Calculated properties

Within DFT-LDA, AlIn2N3 in P3m1 is found to have a me* of 0.09 m_e. Within r2SCAN meta-GGA, GaFeMnV in P-43m (remark: doubtful: the run may have ended in a false, metastable or unconverged electronic or spin state) is found to have a density of states within about 0.4 eV of the Fermi energy of 0.762 states/eV per atom, a spin polarization near the Fermi level of -34.84 % and a maximum local spin moment of 3.551 μ_B. Within DFT-LDA, TiHf2Te6 in C2/m is found to have a density of states within about 0.2 eV of the Fermi energy of 0.364 states/eV per atom. Be3Pb3S2Se4 in Cm was studied in LDA (VWN) (remark: doubtful), where its me* equals 0.88 m_e. In2PtGeO6 in R3 (+1.2% uniaxial strain parallel to [0001]) was studied in r2SCAN meta-GGA, where its strain energy equals 0.649 meV atom⁻¹ and its uniaxial stress (+ tensile, − compressive) equals 1.464 GPa. Within HSE06 hybrid DFT, CsInBiH in P3m1 is found to have a unit cell dimension a of 4.787 angstrom, a unit-cell edge length c of 6.820 angstrom, a crystallographic density Dx of 5.616 g/cm^3, a mean nearest-neighbour (NN) spacing of 2.390 angstrom, a min. H–1NN distance of 1.829 angstrom and a distance from hydrogen to the furthest atom in its first coordination sphere of 1.829 angstrom. Within DFT (PBEsol), Sn2CdCa4 in R-3m is found to have a density of states within about 0.2 eV of the Fermi energy of 0.216 states/eV per atom. WY6O12 in R-3 was studied in r2SCAN meta-GGA (remark: doubtful), where its hole effective mass (harmonic mean over directions) equals 2.190 m_e. YIn2Hf3C5N in P1 was studied in DFT (PBEsol), where its calculated VBM–CBM gap equals 0.00 eV. Within TPSSh, MgZnHg2Te4 in I-42m is found to have a calculated lowest direct band-gap energy E_dir of 1.049 eV. Sn4Si7C in Pm (+1% isotropic strain within the (010) plane) was studied in DFT (PBEsol), where its volume equals 22.4 Å³ per atom. Co3Ni in P63/mmc was studied in PBEsol+DMFT, where its highest long-lived on-site d-electron moment in the paramagnetic (PM) phase equals 0.847 μ_B, its largest instantaneous d-shell magnetic moment equals 1.624 μ_B and its quasiparticle mass enhancement factor m*/mb equals 2.336. Within DFT-LDA, Pb2AgCa in P4/nmm (remark: doubtful) is found to have a density of states within about 0.2 eV of the Fermi energy of 0.515 states/eV per atom. Within HISS, V3C in Pnma is found to have a volume of 10.5 Å³ per atom. bismuth monosulfide in P-3m1 was studied in r²SCAN+D3(BJ), where its volume equals 27.6 Å³ per atom. W4Ta3 in R3m was studied in SevenNet-0 (machine-learned potential), where its B0 equals 278 GPa. Within r2SCAN meta-GGA, MnFe3Co in I4mm (on the lattice of MnFe3Pt) is found to have a net spin moment of 2.73 Bohr magnetons per atom. Within DFT (PBEsol), NiRh5 in P-3m1 (remark: without LO-TO splitting) is found to have a maximum zone-center phonon frequency (no LO-TO splitting) of 271 cm^-1. Within r²SCAN+rVV10, InRuO3 in Pnma is found to have a density of states within about 0.4 eV of the Fermi energy of 0.334 states/eV per atom, a spin polarization near the Fermi level of -77.37 % and a maximum local spin moment of 0.798 μ_B. CdAlAsTe in R3m (on the lattice of CdAlSbTe) was studied in MVS, where its calculated VBM–CBM gap equals 1.15 eV. Within PET-OMat-S+D3(BJ) (machine-learned potential), α-TeVO4 (+0.5% isotropic strain within the (100) plane) is found to have a volume of 12.8 Å³ per atom. As measured, unstrained TeVO4 (P21/c) has a volume of 13.41 Å³/atom (diffraction). Within PET-OMat-S (machine-learned potential), Hg4Sr2Ba in Immm (-1.5% isotropic strain within the (001) plane) is found to have a strain energy of 1.829 meV atom⁻¹ and an average in-plane stress (tensile positive) of -0.582 GPa. Cr2InNaO8 in C2/m was studied in HSE06 hybrid DFT, where its crystallographic density Dx equals 3.472 g/cm^3, its mean nearest-neighbour (NN) spacing equals 1.732 angstrom, its unit cell dimension a equals 8.817 angstrom, its cell parameter along the b axis equals 5.630 angstrom, its unit-cell edge length c equals 7.127 angstrom and its conventional-cell β equals 90.78 degrees. Cu2Ag2O3 in I4_1/amd (under 6 GPa pressure) was studied in HSE06 hybrid DFT (remark: doubtful), where its net spin moment equals 0.28 Bohr magnetons per atom. Within HSE12+SOC, AlZn2LiSe4 in I-4 is found to have a B0 of 53 GPa. BiGaInCoLa in P-1 (P-1-ordered) was studied in DFT (PBEsol), where its density of states within about 0.4 eV of the Fermi energy equals 0.541 states/eV per atom and its total-energy difference E − E(ordered Pmmm) equals 74.93 meV atom⁻¹. ordered SnS1.5Te0.5 in P3m1 (+3% uniaxial strain parallel to [1-100]) was studied in SCAN, where its density of states within about 0.2 eV of the Fermi energy equals 0.233 states/eV per atom. MoVCrN3 in P3m1 was studied in DFT (PBEsol) (remark: doubtful), where its crystallographic density Dx equals 7.475 g/cm^3, its mean nearest-neighbour (NN) spacing equals 2.040 angstrom, its unit cell dimension a equals 2.911 angstrom, its unit-cell edge length c equals 7.290 angstrom and its average of the 6 shortest interatomic distances from the Mo site equals 2.159 angstrom. Within r2SCAN meta-GGA, rutile magnesium difluoride (-3% equibiaxial strain in (001), other strain components zero) is found to have a strain energy of 18.00 meV atom⁻¹ and an average in-plane stress (tensile positive) of -8.757 GPa. Hf2WSi2C5 in R3m was studied in r2SCAN meta-GGA, where its density of states within about 0.2 eV of the Fermi energy equals 0.215 states/eV per atom. ordered Ge1.5Si1.5N4 in R3 (-0.75% isotropic strain within the (0001) plane) was studied in evGW0@r²SCAN, where its calculated VBM–CBM gap equals 5.24 eV. NbZr5C5 in C2/m (-0.75% uniaxial strain parallel to [001]) was studied in optB88-vdW, where its density of states within about 0.4 eV of the Fermi energy equals 0.344 states/eV per atom.